DFT results

GGA-PBEsol predicts that tellurium (Te) [Pm-3m] has an average volume per atom of 31 Å^3/atom. As measured, Te (P3221) has a volume of 33.77 Å³/atom (diffraction).
LDA predicts that Pb3S2Se [P-3m1] (under biaxial strain of -0.8% in the (0001) plane) has an average volume per atom of 26 Å^3/atom.
PET-OMat-S+D3(BJ) (machine-learned potential) predicts that alpha-cristobalite SiO2 [P41212] has an average volume per atom of 14 Å^3/atom. In the lab, it shows a volume of 14.36 Å³/atom (301 K, diffraction).
LDA gives antiperovskite Co3GaN an average volume per atom of 10 Å^3/atom.
r2SCAN+rVV10 gives TaMoS4 [P-6m2] an average volume per atom of 19 Å^3/atom.
GGA-PBE predicts that PtNi3SiGe3 [Pm] (-1.6% biaxial strain in the (001) plane) has an average volume per atom of 14 Å^3/atom.
SevenNet-0 (machine-learned potential) predicts that LaRh3 [R-3m] (pressure: 12 GPa) has an average volume per atom of 17 Å^3/atom. In experiments on LaRh3 (R-3m) at ambient pressure, the volume is 18.06 Å³/atom (diffraction).
PBE+D3(BJ) predicts that AuAlCl4 [C2/m] has an average volume per atom of 23 Å^3/atom.